Calculated properties

Task: estimate the CAM-B3LYP result for cubic potassium tantalate (on the r2SCAN structure).
Answer: calculated smallest direct gap 7.22 eV
In the lab, it shows a smallest direct gap of 4.35 eV (single crystal, spectroscopic ellipsometry).